DFT results

With vdW-DF3-opt1, we obtain for triclinic Ge2AsPSe2 in P-1, #2 a volume of 24 Å³/atom.
With DFT (PBEsol), we obtain for cubic TaRuAs in F-43m, #216 (remark: doubtful) a static dielectric constant of 31.
With r2SCAN meta-GGA, we obtain for cubic LiHfIrSn in F-43m, #216 a lowest optical phonon at the zone centre (negative if imaginary) of 148.6 cm⁻¹, a mean electronic relative permittivity of 14.88, a long-wavelength refractive index (mean over directions) of 3.857 and a birefringence (extraordinary less ordinary index) of 0.000.
With SG4, we obtain for tetragonal Ga4N2PAs in I-42m, #121 a volume of 16 Å³/atom.
With r2SCAN+SOC, we obtain for ζ′-Au5Sn a volume of 18 Å³/atom. In experiments on Au5Sn (R32), the volume is 17.88 Å³/atom (diffraction).
Calculations on tetragonal KLi2F3 in I4/mmm, #139 with DFT (PBEsol) (remark: doubtful) yield a hole mass (harmonic mean over directions) of 2.061 m_e.
Calculations on orthorhombic BaPb3S4 in Cmmm, #65 with PET-MAD-S 1.6 (machine-learned potential) yield a shear modulus (Hill average) of 26.91 GPa, a Young's modulus (Hill average) of 68.85 GPa, a Poisson's ratio (Hill average) of 0.279, a longitudinal speed of sound in a polycrystal of 3.678 km/s, a transverse speed of sound in a polycrystal of 2.035 km/s and an elastic Debye temperature of 221.4 K.
With HSE06 hybrid DFT, we obtain for trigonal TiMoSi2C4 in P3m1, #156 (at 12 GPa) a density of states within about 0.2 eV of the Fermi level of 0.133 states/eV per atom.
With r2SCANh, we obtain for orthorhombic calcium fluoride in Pnma, #62 a calculated smallest direct gap of 9.710 eV. Experimentally, CaF2 (Fm-3m) has a smallest direct gap of 12.1 eV (far-UV reflectance).
With HSE06 hybrid DFT, we obtain for tetragonal NbW3 in P4/mmm, #123 (remark: without LO-TO splitting) a highest zone-center phonon of 270 cm-1.
With HSEsol+SOC, we obtain for ZrAuZn2 in Fm-3m a density of states within about 0.2 eV of the Fermi level of 0.405 states/eV per atom and a mean Fermi velocity of 5.617 10⁵ m/s.
Calculations on trigonal NaLiCdO2 in P3m1, #156 with MACE-MPA-0 (machine-learned potential) yield a volume of 13 Å³/atom.
Calculations on ZrIn2Ga in I4/mmm with PET-MAD-S 1.6 (machine-learned potential) yield a lowest optical phonon at the zone centre (negative if imaginary) of 85.96 cm⁻¹.
Calculations on rhombohedral La2Co3Ge in R-3m, #166 (in the La2Rh3Ge lattice) with DFT (PBEsol) (remark: without LO-TO splitting) yield a highest zone-center phonon of 181 cm-1.
With HSE06+D3, we obtain for trigonal Sc2H2ClBr3 in P3m1, #156 a lattice constant a of 3.556 Å, a lattice constant c of 13.95 Å, a density of 3.991 g/cm³ and a mean distance to the nearest neighbour of 2.388 Å.
With HSE06 hybrid DFT, we obtain for trigonal Ta2W2MoN5 in P3m1, #156 (uniaxial strain ∥ [0001]: +2.4%, transverse dimensions constant) a density of states within about 0.2 eV of the Fermi level of 0.370 states/eV per atom, an energy relative to the unstrained cell of 13.11 meV/atom and a uniaxial stress, positive in tension of 16.40 GPa.
Calculations on triclinic Si7Ge5P16 in P1, #1 with r2SCAN meta-GGA yield an electron effective mass of 0.62 m_e.
With DFT (PBEsol), we obtain for MgAg2GeSe4 in I-4 a lowest optical phonon at the zone centre (negative if imaginary) of 19.09 cm⁻¹, a mean lattice thermal conductivity at 300 K of 0.625 W/(m K), a lattice thermal conductivity across the c axis at 300 K of 0.627 W/(m K), a lattice thermal conductivity along the c axis at 300 K of 0.621 W/(m K) and a mean lattice thermal conductivity at 300 K with a single isotope of each element of 0.627 W/(m K).
Calculations on tetragonal HfZrNb2V4Ge4 in I4mm, #107 with HSE06 hybrid DFT (remark: without LO-TO splitting) yield a highest zone-center phonon of 330 cm-1.
With r2SCAN meta-GGA, we obtain for Nb2ZnC in P63/mmc (+2% biaxial strain in the (10-10) plane) a calculated band gap of 0.0 eV.
Calculations on trigonal BaCoAsO6 in P312, #149 with SOGGA yield a formation energy of -1.6 eV/atom.
With DFT (PBEsol), we obtain for tetragonal PdPt5Cu2 in I4/mmm, #139 (remark: without LO-TO splitting) a highest zone-center phonon of 243 cm-1.
With TASK, we obtain for Rb2Pt in Fm-3m an electron effective mass of 0.81 m_e.
With DFT-LDA, we obtain for 2H-gallium arsenide (+1.5% equibiaxial strain in (11-20)) an energy relative to the unstrained cell of 4.906 meV/atom and a mean in-plane stress, positive in tension of 2.345 GPa.
With r2SCAN meta-GGA, we obtain for triclinic K2Ca2IBr5 in P1, #1 a volume of 38 Å³/atom.
Calculations on rhombohedral Sn2Ge3S2Se3 in R3m, #160 (at 0.5 GPa) with r2SCAN meta-GGA yield a volume of 24 Å³/atom.
Calculations on tetragonal In4GaAs5 in I-4, #82 with HSE06 hybrid DFT yield a calculated smallest direct gap of 0.525 eV. Experimentally, In0.8Ga0.2As (alloy, zinc blende, F-43m) has a band gap of 0.55 eV (film, 77 K, photoluminescence).
Calculations on Ti2RhC in P63/mmc with DFT-LDA yield a density of states within about 0.2 eV of the Fermi level of 0.508 states/eV per atom.
With HLE16, we obtain for CaSiTeO6 in P-6c2 (+4.5% uniaxial strain along [0001]) a mean electronic relative permittivity of 2.989, a long-wavelength refractive index (mean over directions) of 1.729 and a birefringence (extraordinary less ordinary index) of -0.175.
Calculations on monoclinic Cd3ZnSe3Te in Cm, #8 (uniaxial strain ∥ [100]: +1.5%, transverse dimensions constant) with Stillinger-Weber (force field) yield an energy relative to the unstrained cell of 1.840 meV/atom and a uniaxial stress, positive in tension of 1.390 GPa.
With RPA@r2SCAN, we obtain for Ca3CdO4 in Pm-3m an energy of mixing from CaO and CdO in the Fm-3m structure of -15.9 meV/atom.
With r2SCAN+D3(BJ)-ATM, we obtain for orthorhombic AgCd2GaSe2S2 in Fmm2, #42 an electron effective mass of 0.13 m_e.